We ran DFT-r2SCAN on CaBi6S4 (P-3m1) and found that its magnetic moment is 0.00 μB/atom.
We ran DFT-HSE06 on Si6As8Se3 (P31m) (carriers: electrons) and found that its least vertical distance from the electrons' band to the next, near its edge, in HSE06, up to 5 eV is 0.02 eV and its limited density-of-states mass of the electrons in HSE06 is 1.80 mₑ.
When Li2W2O7 (C2) is calculated with r2SCANh, the formation energy is -2.34 eV/atom.
When rutile-type CaCl2 is calculated with DFT-r2SCAN, the formation energy is -2.73 eV/atom. In experiments on CaCl2 (Pnnm), the formation enthalpy is -795.8 kJ/mol.
We ran DFT-r2SCAN on SrAgP (P6_3/mmc) and found that its electronic permittivity by r2SCAN is 10.90.
We ran DFT-r2SCAN on MgAl2GeN4 (Cmc21) and found that its bulk modulus is 187 GPa.
We ran DFT-r2SCAN on GeB39As37Te (P3) (temperature: 300) and found that its share of the heat-carrying phonons' scattering that is by four-phonon collisions at 300 K by the Boltzmann equation in r2SCAN is 17.6 % and its free path beyond which half of the heat is carried at 300 K by the Boltzmann equation in r2SCAN is 476.0 nm.
We ran Boltzmann equation in PET-OMat, on a structure that the potential relaxed and DFT didn't on CuMgPd2O4 (F222) (temperature: 300) and found that its mean lattice thermal conductivity at 300 K by the Boltzmann equation in a learned potential is 29.37 W/(m K), its lattice thermal conductivity in its best direction at 300 K by the Boltzmann equation in a learned potential is 31.34 W/(m K), its lattice thermal conductivity in its worst direction at 300 K by the Boltzmann equation in a learned potential is 27.80 W/(m K), its ratio of the best direction's lattice thermal conductivity to the worst's at 300 K by the Boltzmann equation in a learned potential is 1.13, its mean lattice thermal conductivity with one isotope of each element at 300 K by the Boltzmann equation in a learned potential is 30.66 W/(m K) and its mean width of the phonons, as a share of their frequency, at 300 K by the Boltzmann equation in a learned potential is 0.90 %.
When TlF-I (P4/nmm) is calculated with rev-vdW-DF2, the density is 8.48 g/cm³ and the energy above competing phases is -205 meV/atom. In experiments on TlF (Pbcm), the density is 8.36 g/cm³ (293 K).
We ran r2SCAN+rVV10 on Se5S (P2/c) and found that its shear modulus is 9 GPa and its Young's modulus is 24 GPa.
When BeGa2SnAs4 (I-42m) is calculated with DFT-HSE06, the theoretical least direct gap is 1.55 eV.
When MnGa2GeN4 (I-42m) is calculated with r2SCAN+rVV10, the magnetic moment is 0.00 μB/atom.
We ran DFT-r2SCAN on AcRhC2 (P4_1) and found that its bulk modulus is 139 GPa.
We ran DD-r2SCANH with spin-orbit coupling on LaNbO4 (P2_1) and found that its theoretical band gap is 5.12 eV. Experiment gives LaNbO4 (monoclinic fergusonite, C2/c) a band gap of 4.35 eV (powder, UV-vis diffuse reflectance).
We ran DFT-r2SCAN on fergusonite SmNbO4 and found that its bulk modulus is 139 GPa.
We ran DFT-r2SCAN on Cs3In2GaSb12 (C2) and found that its density is 4.79 g/cm³, its energy above competing phases is 38 meV/atom and its cohesive energy is 2.54 eV/atom.